With DFT (r2SCAN), we obtain for TaHf3N in Pm-3m a mean density of states in a window of roughly ±0.2 eV centred on E_F of 0.505 states/eV per atom.

With DFT (r2SCAN), we obtain for Pb4HgSSe4 in R3m an electron band mass of 0.15 m0.

Calculations on zircon-type VLuO4 (biaxial ε_∥ = +3%, (001) plane) with HSE12s yield a calculated direct band gap of 4.895 eV. In the lab, VLuO4 (I41/amd) shows an optical gap of 3.76 eV (at an unstated temperature, by optical absorption, on a single crystal).

Calculations on AlGaTeSSe in Pc (+2.25% shear strain between [100] and [010]) with GLLB-SC yield a hole effective mass (harmonic mean over directions) of 0.567 m0.